Simulation summary

SCAN run on Mg2TaSb3O12 [Cmm2] finished: atomic volume = 11.2 Å^3/atom
PBE run on ScRuZn2 [Fm-3m] finished: atomic volume = 15.6 Å^3/atom
r2SCAN+rVV10 run on RuPdZnPb [P4mm], +0.8% biaxial strain in the (001) plane finished: atomic volume = 16.2 Å^3/atom
PBE+D3(BJ) run on InB3N3P [P3m1] finished: atomic volume = 11.4 Å^3/atom
PBEsol run on MnSe [R-3m] finished: atomic volume = 18.6 Å^3/atom [measured: MnSe (P63mc): volume = 24.70 Å³/atom (diffraction)]
PBE+D3(BJ) run on AlB5P6 [Amm2] finished: atomic volume = 16.5 Å^3/atom
PBEsol run on ordered Ba0.5Sr0.5O [P4/mmm], pressurized to 6 GPa finished: atomic volume = 18.1 Å^3/atom
PBE run on Co3NiSi8 [Cmmm], pressurized to 16 GPa finished: atomic volume = 11.9 Å^3/atom
SevenNet-l3i5 (machine-learned potential) run on FeCdIn8 [C222] (remark: doubtful: it relaxed to a cell whose proportions differ from the given one's by over 8%) finished: atomic volume = 25.2 Å^3/atom
PBE run on Cd3Hg2Te5 [R3m], at 1 GPa finished: atomic volume = 35.5 Å^3/atom
rVV10 run on CdSn5S6 [Cmm2] finished: atomic volume = 26.2 Å^3/atom
PBEsol run on KLuSn2O6 [P4/mmm] finished: atomic volume = 12.9 Å^3/atom